First-principles data

Task: estimate the WC result for the (0001) surface of Cu3 In1 O2 (#166) (thickness t = 13.1 Å).
Answer: ionization potential 4.31 eV

Q: What does DFT-PBEsol give for a sheet of germanium monophosphide?
A: The ionization potential is 5.56 eV.

Task: estimate the HSE06@PBE result for a sheet of Sb2 Se1 Te2 (#160) (1-layer-thick film) (remark: doubtful).
Answer: ionization potential 4.99 eV

Task: estimate the HSEsol result for the (001) surface of c-elemental silicon (5.5 Å film with H-terminated surfaces).
Answer: ionization potential 5.89 eV

Q: What does DFT-PBEsol give for the (11-20) surface of GeSi2C2Sn (P3m1) (5.2 Å film)?
A: The ionization potential is 4.56 eV.

Task: estimate the DFT-r2SCAN result for the (11-20) surface of hexagonal-diamond germanium (#194) (6.0 Å film with H-terminated surfaces).
Answer: ionization potential 5.15 eV

Q: What does DFT (LDA) give for the (100) surface of HInO2 (Pmn21) (9.8 Å film)?
A: The ionization potential is 6.80 eV.

Task: estimate the PBE+D3(BJ) result for a sheet of diantimony trisulfide (#62) (3-layer).
Answer: ionization potential 5.38 eV

Q: What does DFT (LDA) give for the (010) surface of MgZn3O4 (Amm2) (11.9 Å film)?
A: The ionization potential is 6.14 eV.

Q: What does RPBE give for the (010) surface of α-plumbous fluoride (#62) (thickness t = 3.9 Å)?
A: The ionization potential is 6.66 eV.

When KF (Fm-3m) is measured, the ionisation energy is 10.44 eV (photoelectric threshold).
Q: What does SCAN give for the (001) surface of KF (Fm-3m) (10.6 Å film)?
A: The ionization potential is 6.39 eV.

Task: estimate the DFT-PBE result for the (10-10) surface of 4H-carborundum (10.7 Å film with H-terminated surfaces).
Answer: ionization potential 5.02 eV

Q: What does PBEsol+D3(BJ) give for the (010) surface of As1 Ga3 Sb2 (#44) (thickness t = 12.9 Å)?
A: The ionization potential is 4.50 eV.

Task: estimate the DFT-PBE result for the (100) surface of SnGeSi (Imm2) (4.1 Å film, hydrogen-capped).
Answer: ionization potential 4.90 eV

Q: What does PBE+D3(BJ) give for a sheet of Mo2 Nb1 O11 Ta1 (#160) (1-layer-thick film) (remark: doubtful)?
A: The ionization potential is 8.74 eV.

Experimentally, the (110) surface of GaP (F-43m) has an ionisation energy of 6.01 eV ((110) face).
Task: estimate the DFT-r2SCAN result for the (110) surface of zinc-blende gallium monophosphide (thickness t = 5.8 Å).
Answer: ionization potential 5.64 eV

Task: estimate the DFT-PBEsol result for the (11-20) surface of Al1 As5 Ga2 In2 (#160) (thickness t = 4.1 Å).
Answer: ionization potential 5.28 eV

Task: estimate the DFT-HSE06 result for the (010) surface of La1 O6 Sc2 Y1 (#8) (thickness t = 5.2 Å).
Answer: ionization potential 5.19 eV

Q: What does DFT-PBEsol give for the (110) surface of rock-salt strontium monoxide (thickness t = 9.1 Å)?
A: The ionization potential is 3.10 eV.

Task: estimate the DFT-PBEsol result for the (11-20) surface of Al3 N4 Sc1 (#156) (thickness t = 8.0 Å).
Answer: ionization potential 5.02 eV

Task: estimate the PBE+D3(BJ) result for the (100) surface of O4 Si1 Sn1 (#82) (thickness t = 10.5 Å).
Answer: ionization potential 8.09 eV

Q: What does DFT (LDA) give for the (11-20) surface of C1 Cd1 Si1 Te1 (#160) (thickness t = 5.8 Å)?
A: The ionization potential is 5.43 eV.

Task: estimate the DFT-PBE result for the (010) surface of Cd1 Se2 Zn1 (#8) (thickness t = 10.3 Å).
Answer: ionization potential 5.69 eV

Q: What does DFT-PBE give for the (001) surface of Br1 Mo1 S1 (#216) (thickness t = 15.1 Å)?
A: The ionization potential is 4.95 eV.